First-principles data

* TiCoRuSi (F-43m): r2SCAN largest on-site spin moment (sphere-integrated) 1.26 μ_B
* Mg3MnS4 (P2/c): r2SCAN largest on-site spin moment (sphere-integrated) 4.38 μ_B
* MgVPt2 (P4/mmm): r2SCAN largest on-site spin moment (sphere-integrated) 1.56 μ_B
* V5MoMn4 (P4/mmm): r2SCAN largest on-site spin moment (sphere-integrated) 2.71 μ_B
* CePtGe2 (Immm): r2SCAN largest on-site spin moment (sphere-integrated) 1.02 μ_B
* Ba2MnZrTe5 (Cmc2_1): r2SCAN+rVV10 largest on-site spin moment (sphere-integrated) 4.23 μ_B, ΔE (lowest non-altermagnetic order minus lowest altermagnetic order) -22 meV per magnetic atom
* Rb3Mn2Cl4F3 (Imm2): r2SCAN+U largest on-site spin moment (sphere-integrated) 4.22 μ_B, ΔE (lowest non-altermagnetic order minus lowest altermagnetic order) -18 meV per magnetic atom
* double perovskite Sr2CuWO6: r2SCAN largest on-site spin moment (sphere-integrated) 0.68 μ_B [lab value: ordered moment 0.57 μB (for Cu, 3 K, high-flux neutron powder diffraction)]
* Ba2CoUO6 (Fm-3m): r2SCAN+U largest on-site spin moment (sphere-integrated) 2.61 μ_B
* V2Pd3 (I4/mmm): r2SCAN largest on-site spin moment (sphere-integrated) 1.72 μ_B
* Ni2RuRh2 (P-3m1): r2SCAN largest on-site spin moment (sphere-integrated) 0.85 μ_B
* Fe3GaC (R-3m): r2SCAN largest on-site spin moment (sphere-integrated) 2.29 μ_B
* FeH2P2O7 (C2/c): r2SCAN+U largest on-site spin moment (sphere-integrated) 3.43 μ_B, ΔE (lowest non-altermagnetic order minus lowest altermagnetic order) -0.3 meV per magnetic atom
* KReH2Cl8 (P-1): r2SCAN+rVV10 largest on-site spin moment (sphere-integrated) 1.18 μ_B
* MnAgZn3 (Cmcm): r2SCAN largest on-site spin moment (sphere-integrated) 3.92 μ_B
* La2CoGa (P21/m): r2SCAN largest on-site spin moment (sphere-integrated) 1.39 μ_B
* FeB4O7 (P2_1/m): r2SCAN+U largest on-site spin moment (sphere-integrated) 3.45 μ_B
* Y3IrO7 (P2_1/m): r2SCAN largest on-site spin moment (sphere-integrated) 0.81 μ_B, ΔE (lowest non-altermagnetic order minus lowest altermagnetic order) -2.2 meV per magnetic atom
* VTeSe4 (P-1): r2SCAN+rVV10 largest on-site spin moment (sphere-integrated) 0.91 μ_B
* FePt3Sb8 (P2/m): r2SCAN largest on-site spin moment (sphere-integrated) 1.66 μ_B
* CaLa2Cu2O6 (I4/mmm): r2SCAN largest on-site spin moment (sphere-integrated) 0.49 μ_B
* Sc6Co2Ni (Immm): r2SCAN largest on-site spin moment (sphere-integrated) 0.76 μ_B
* Mn2Ru (P63/mmc): r2SCAN largest on-site spin moment (sphere-integrated) 2.92 μ_B, ΔE (lowest non-altermagnetic order minus lowest altermagnetic order) -298 meV per magnetic atom
* Ti5In3 (Fmmm): r2SCAN largest on-site spin moment (sphere-integrated) 0.96 μ_B